Calculated properties

Sc3RuC4 (scandium ruthenium carbide) (Immm), (100)-oriented surface, 4.9 Å slab by PBEsol => E_vac − E_F 3.62 eV
elemental iron, thin film exposing the (110) face, thickness ~11 Å, Ir replacing the outermost Fe atoms by PBEsol (remark: doubtful) => E_vac − E_F 5.09 eV
TaWSi4 (tantalum tungsten silicide) (Cmmm), (010)-oriented surface, 11.9 Å slab by PBEsol => E_vac − E_F 4.33 eV
tungsten silicide, thin film exposing the (0001) face, thickness ~9 Å, Mo replacing the outermost W atoms by PBEsol => E_vac − E_F 4.27 eV
V (Im-3m), (311) surface, 4.1 Å film by PBE => E_vac − E_F 3.76 eV [lab value: V (Im-3m): work function = 4.11 eV (mean of literature values)]
titanium(IV) sulfide, I substituting for S (IS) in a sheet, 1 of 24 replaced by LDA (remark: doubtful) => E_vac − E_F 5.78 eV
YCo2Ge2 (yttrium cobalt germanide) (I4/mmm), (100)-oriented surface, 3.9 Å slab by PBE => E_vac − E_F 4.02 eV
carbon (Fmmm), freestanding sheet, 4 ML by LDA => E_vac − E_F 4.45 eV [lab value: C (graphene monolayer, P63/mmc): work function = 4.47 eV (monolayer, UPS)]
(001) rocksalt niobium(IV) carbide surface (Fm-3m), 13.3 Å slab by PBEsol => E_vac − E_F 3.80 eV [lab value: NbC (Fm-3m): work function = 3.8 eV]
(11-20) magnesium tin nitride surface (P-6m2), 7.5 Å slab by LDA => E_vac − E_F 4.97 eV
MgYTl intermetallic (P-62m), (10-10)-oriented surface, 6.5 Å slab by r2SCAN => E_vac − E_F 3.26 eV
Ta2WN3, (10-10) film, about 9 Å thick (on the ordered crystal's own axes) by PBE => E_vac − E_F 4.59 eV
(100) WMoGe2Si2 surface (C2/m), 12.1 Å slab by PBE => E_vac − E_F 4.47 eV
(11-20) HfZrCO surface (R3m), 4.9 Å slab by PBEsol => E_vac − E_F 3.56 eV
Fe2CoPd (P4/mmm), (110) surface, 7.6 Å film by revPBE => E_vac − E_F 4.30 eV
PtTe2, P substituting for Te in a sheet, 7.14% P by PBE => E_vac − E_F 4.57 eV